Calculated properties

Compound & Space group & System & Theory & Result & expt. \\
\hline
BaMgSbF & P4/nmm & - & HSE06 & calculated direct band gap 1.75 eV; calculated Eg (with SOC) 1.53 eV & - \\
C28H2O10N28S4 & P-1 & - & HSE06+D3 & calculated direct band gap 1.72 eV; density ρ 1.81 g/cm^3; signed distance to the hull of all other phases (positive above) 480 meV per atom & - \\
FeNb5O14 & P-1 & - & HSE06 & calculated direct band gap 3.70 eV; density ρ 4.64 g/cm^3; signed distance to the hull of all other phases (positive above) 41 meV per atom & - \\
monoclinic tungsten dioxide & - & spin-paired calculation & r²SCAN & calculated direct band gap 0.50 eV & - \\
SrSnSb2 & P212121 & - & r2SCAN+rVV10 & calculated direct band gap 0.82 eV & - \\
YIF8 & P-1 & - & r2SCAN+rVV10 & calculated direct band gap 5.37 eV & - \\
Nb2O2BrF5 & P-1 & - & HSE06 & calculated direct band gap 2.25 eV & - \\
CrSn2O6 & P42/mnm & - & r2SCAN+U+rVV10 & calculated direct band gap 0.69 eV & - \\
RuNb2O6 & R3 & - & r²SCAN & calculated direct band gap 1.12 eV & - \\
ZrNSe & P21/m & - & HSE06 & calculated direct band gap 1.25 eV; calculated Eg (with SOC) 1.12 eV & - \\
copper aluminate & I-42d & - & r2SCAN+U & calculated direct band gap 2.25 eV & - \\
InRuO4 & P2/c & - & r²SCAN & calculated direct band gap 0.99 eV & - \\
MgPtMoO6 & I41/amd & - & r²SCAN & calculated direct band gap 1.09 eV & - \\
Ag3ScZrTe5 & Cm & - & r2SCAN+rVV10 & calculated direct band gap 0.82 eV & - \\
magnesium orthosilicate & Imma & - & r²SCAN & calculated direct band gap 4.93 eV & Mg2SiO4 (forsterite, Pnma): band gap = 8.7 eV (300 K, normal-incidence specular reflectance) \\
V2OI2 & I4/mmm & - & HSE06 & calculated direct band gap 2.57 eV & - \\
calcium ferrite-type magnesium aluminate & Pnma & - & HSE06 & calculated direct band gap 7.14 eV & - \\
K3LiGe2Si2 & Pnma & - & HSE06 & calculated direct band gap 1.78 eV; calculated Eg (with SOC) 1.78 eV & - \\
ordered MoSe0.5S1.5 & P3m1 & - & HSE06 & calculated direct band gap 1.62 eV; calculated Eg (with SOC) 1.15 eV & MoSe0.5S1.5 (alloy, P63/mmc): optical gap = 1.79 eV (1 layer, photoluminescence) \\
Mg5Be7As8 & P3m1 & - & r2SCAN+rVV10 & calculated direct band gap 1.45 eV & - \\
RbAgFeF6 & Imma & - & r²SCAN & calculated direct band gap 0.72 eV & - \\
BiSeO2 & P1 & - & r2SCAN+rVV10 & calculated direct band gap 1.71 eV & - \\
Ga2V3S6 & P-3m1 & - & HSE06 & calculated direct band gap 1.58 eV & - \\
Ac2NiHfSbAsF4 & P3m1 & - & HSE06 & calculated direct band gap 1.42 eV; density ρ 8.65 g/cm^3 & - \\
Mg3B2N4 & P21/c & - & r²SCAN & calculated direct band gap 3.28 eV & - \\
stannite Ag2ZnSiS4 & - & - & HSE06 & calculated direct band gap 2.53 eV & Ag2ZnSiS4 (Pc): optical gap = 3.28 eV \\
beryllium silicon nitride & P-4m2 & - & HSE06 & calculated direct band gap 4.92 eV & - \\
BaSb2Te4 & P21/c & - & HSEsol & calculated direct band gap 1.01 eV; calculated Eg (with SOC) 0.70 eV; density ρ 6.03 g/cm^3; signed distance to the hull of all other phases (positive above) 17 meV per atom & - \\
In5As11O24 & C2 & - & HSE06 & calculated direct band gap 4.33 eV; calculated Eg (with SOC) 4.26 eV & - \\
scandium aluminate perovskite & - & - & HSE06 & calculated direct band gap 4.66 eV & - \\
arsenic telluride & I-4 & - & r2SCAN+D4 & calculated direct band gap 0.85 eV & As4Te6 (monoclinic, C2/m): band gap = 1.0 eV (0 K) \\
CoSnO4 & R-3m & - & r2SCAN+U+rVV10 & calculated direct band gap 0.66 eV & - \\